Computed values

According to SCAN, ordered AlAs0.5P0.5 (Pmmn, #59) (superlattice period 2 + 2) has a calculated VBM–CBM gap of 0.00 eV. According to PBE0@PBE, a 2D slab of antimony selenide (bilayer, parallel stacking, Se over Sb) has a calculated VBM–CBM gap of 0.98 eV. According to HSE03, a 2D slab of SnSSe has a calculated VBM–CBM gap of 1.44 eV. According to r2SCAN+rVV10, TaNbS2F4 (P4/mmm, #123) (superlattice period 1 + 1) has a calculated VBM–CBM gap of 0.00 eV. At the LDA (VWN) level, a 2D slab of MoSTe (bilayer, parallel stacking, Te over Mo) shows a calculated VBM–CBM gap of 0.00 eV. According to DFT-PBEsol, Pb4GeCSn2 (P-4m2) (2 + 2 superlattice) has a calculated VBM–CBM gap of 0.00 eV. According to DFT-PBE, HfTiNb2N4 (P2/m, #10) has a calculated VBM–CBM gap of 0.00 eV. According to HSE06@PBE, RbKNb2O6 (P4mm) (1 + 1 superlattice) has a calculated VBM–CBM gap of 3.58 eV. According to DFT-PBE, a 2D slab of ZrSSe (180°-twisted bilayer, Se-on-S stacking) has a calculated VBM–CBM gap of 0.31 eV. At the PBE+D3(BJ) level, a sheet of TaS2 (two layers, turned 180°, S over Ta) shows a calculated VBM–CBM gap of 0.00 eV. According to DFT-HSE06, a sheet of BP has a calculated VBM–CBM gap of 1.35 eV. According to DFT-HSE06, K4BrClI2 (Cm, #8) (superlattice period 1 + 1) has a calculated VBM–CBM gap of 5.15 eV. At the DFT (LDA) level, a sheet of InSe (two layers, parallel, Se over a hollow) shows a calculated VBM–CBM gap of 0.87 eV. According to PBEsol0, YInAlN3 (P3m1, #156) has a calculated VBM–CBM gap of 3.36 eV. At the DFT-HSE06 level, LaYBr6 (P-6, #174) shows a calculated VBM–CBM gap of 4.32 eV. At the GW (G₀W₀@PBE) level, WMoSe2Te2 (P3m1, #156) shows a calculated VBM–CBM gap of 1.06 eV. According to SCAN, HfSi2C3 (P63mc, #186) has a calculated VBM–CBM gap of 1.29 eV. At the LAK level, NiPt2 (Fm-3m, #225) shows a calculated VBM–CBM gap of 0.00 eV. According to PBEsol0, Cs2V2I3Br3 (P-6m2, #187) (superlattice period 1 + 1) has a calculated VBM–CBM gap of 3.99 eV. At the DFT-PBE level, InGa3As2SbP (Pm, #6) (superlattice period 2 + 2) shows a calculated VBM–CBM gap of 0.00 eV. At the PBE+rVV10L level, TaSSe (P-6m2, #187) shows a calculated VBM–CBM gap of 0.00 eV. As measured, TaSSe (1T, P-3m1) has a band gap of 0 eV (a metal, no gap). According to HSE06@PBE, NaLiZn3Te4 (F-43m) (2 + 2 superlattice) has a calculated VBM–CBM gap of 2.15 eV. At the DFT-r2SCAN level, antiperovskite lithium oxybromide (Pm-3m, #221) shows a calculated VBM–CBM gap of 5.09 eV. At the DFT-r2SCAN level, a 2D slab of niobium disulfide shows a calculated VBM–CBM gap of 0.00 eV. At the GLLB-SC level, Sn2Ge2SSe2Te (Pm, #6) (superlattice period 2 + 2) shows a calculated VBM–CBM gap of 0.67 eV. According to DFT-PBEsol, Li2TaNbN2Cl2 (P3m1) (2 + 2 superlattice) has a calculated VBM–CBM gap of 0.00 eV. At the LDA (VWN) level, ScCdInC2 (P-4m2, #115) shows a calculated VBM–CBM gap of 0.29 eV. According to HSEsol, a 2D slab of SbGaSe2S (180°-twisted bilayer, Se-on-Sb stacking) has a calculated VBM–CBM gap of 0.79 eV. According to DFT (LDA), HfTiCN (P-6m2, #187) (superlattice period 4 + 4) has a calculated VBM–CBM gap of 0.00 eV. At the DFT (LDA) level, BaSrZr2O6 (P4/mmm) (1 + 1 superlattice) shows a calculated VBM–CBM gap of 3.09 eV. At the rev-vdW-DF2 level, a sheet of GeBiSbTe4 (two layers, parallel, Te over Ge) shows a calculated VBM–CBM gap of 0.00 eV. According to SCAN, cubic perovskite lanthanum gallate has a calculated VBM–CBM gap of 3.89 eV. Experiment gives LaGaO3 (Pnma) a band gap of 4.4 eV.